Experiment gives V2O5 (Pmmn) a formation enthalpy of -370.6 kcal/mol, or -2.296 eV/atom (298.15 K). r²SCAN+rVV10 gives V2O5 (vanadia) in C2/m a formation energy from the elements of -2.5 eV/atom. r²SCAN+U gives MnFeO4 in Cmmm a formation energy from the elements of -1.5 eV/atom. PBEsol+DMFT at 600 K gives Ca4MnO5 in C2/m (double counting: following, kelvin: 600) a magnetic-ion contribution to the states at the poorer edge of the DMFT gap (0 if there is no gap or a wide band sets it) of 6 % and a mean long-time local moment on manganese in dynamical mean-field theory of 4.9 μB. r²SCAN+rVV10 predicts that Zr2Co2BiSb in P-4m2 has a net spin moment of 0.0 μ_B/atom. GGA-PBE gives Hf3AlO in Pm-3m a formation energy from the elements of -1.0 eV/atom. r²SCAN gives CsSn in P4_2/nmc a theoretical density of 4.52 g/cm^3, a formation energy with respect to competing phases of 77 meV atom⁻¹ and a cohesive energy of 2.31 eV/atom. In the lab, ScNiGa2 (Cmcm) shows a volume of 15.59 Å³/atom (diffraction). GGA-PBE predicts that ScNiGa2 in Cmcm has a V/N of 16 Å^3/atom. r²SCAN gives BaMnON in P4/nmm a theoretical direct band gap of 0.70 eV. r²SCAN+rVV10 gives AuSbTe in P-3m1 a G-modulus of 30 GPa and an elastic modulus (E) of 78 GPa. r²SCAN gives A-site-ordered perovskite NdCu3Ru4O12 a K_0 of 238 GPa. r²SCAN gives Mg3MnC in P3m1 a formation energy from the elements of 0.1 eV/atom. r²SCAN+rVV10 predicts that La6OsI10 in P-1 has a formation energy from the elements of -1.5 eV/atom.